Ir₂CoScB₂ (space group Cccm, orthorhombic) was studied in HSE03, where its volume equals 12 Å³/atom.
Within r2SCAN meta-GGA, La₆AsP₃Se₂ (space group C2, monoclinic) is found to have a volume of 28 Å³/atom.
ZnCuZr₂ (space group P4/mmm, tetragonal) was studied in SevenNet-0 (machine-learned potential) (remark: doubtful: it relaxed to a cell whose proportions differ from the given one's by over 8%), where its volume equals 18 Å³/atom.
Within DFT (PBEsol), TiTa2Nb3 (space group P4/mmm) is found to have a volume of 17 Å³/atom.
KGeP (space group R3m, rhombohedral) was studied in PET-OMat-S (machine-learned potential), where its volume equals 26 Å³/atom.
Within CAM-B3LYP+SOC, CuAu-ordered CuInS₂ is found to have a volume of 22 Å³/atom. As measured, CuInS2 (I-42d) has a volume of 21.22 Å³/atom (diffraction).
Within rev-vdW-DF2, CdI2-type HfSe₂ (-1% [0001] uniaxial strain) is found to have a volume of 25 Å³/atom.
CoSrO₆Cl (space group P312, trigonal) was studied in PBEsol+U, where its volume equals 12 Å³/atom.
Within HSE06 hybrid DFT, SbNO (space group I212121) is found to have a volume of 21 Å³/atom.
AlNaS₂ (space group P-4m2, tetragonal) was studied in r2SCAN meta-GGA, where its volume equals 23 Å³/atom.
Within PET-OMAD-S (machine-learned potential), PtSnCa₂O₆ (space group C2/m, monoclinic) is found to have a volume of 12 Å³/atom.
Al₂SrTe₄ (space group Cccm, orthorhombic) was studied in PET-OMat-S (machine-learned potential), where its volume equals 34 Å³/atom.
Within HSE12s, AlCuMg (space group I4mm, tetragonal) is found to have a volume of 16 Å³/atom.
A15 AuV₃ ((110) biaxial strain, ε = -1.6%) was studied in PET-MAD-S 1.6 (machine-learned potential), where its volume equals 14 Å³/atom. When unstrained AuV3 (Pm-3m) is measured, the volume is 15.57 Å³/atom (diffraction).
2H-WS₂ (space group P6₃/mmc, hexagonal) (+0.75% [11-20] uniaxial strain) was studied in rev-vdW-DF2, where its volume equals 18 Å³/atom. When unstrained WS2 (P63/mmc) is measured, the volume is 17.68 Å³/atom (diffraction).
ordered Ga₀.₅In₀.₅S (space group R3m, rhombohedral) was studied in DFT (PBEsol), where its volume equals 20 Å³/atom.
Within EAM (force field), Pd₂Ta₃ (space group I4/mmm, tetragonal) ((001) biaxial strain, ε = -1%) is found to have a volume of 17 Å³/atom.
Within HSE06 hybrid DFT, Mg₄RbSb₃ (space group P4/mmm, tetragonal) is found to have a volume of 31 Å³/atom.
NiAs-type AlP (space group P6₃/mmc, hexagonal) was studied in OFR2, where its volume equals 16 Å³/atom.
L12-ordered PtFe₃ ((111) biaxial strain, ε = -1.5%) was studied in HSE06 hybrid DFT, where its volume equals 13 Å³/atom. In experiments on unstrained PtFe3 (Pm-3m), the volume is 14.49 Å³/atom (diffraction).
Al₅In₃P₆Sb₂ (space group R3m, rhombohedral) was studied in DFT (PBEsol), where its volume equals 24 Å³/atom.
AgAu₄Sr (space group F-43m, cubic) was studied in r2SCAN meta-GGA, where its volume equals 21 Å³/atom.
Within BLYP, Ga₃InBSb₅ (space group R3m, rhombohedral) is found to have a volume of 31 Å³/atom.
Cs₂SbOF₅ (space group I4mm, tetragonal) was studied in MS-PBEl, where its volume equals 24 Å³/atom.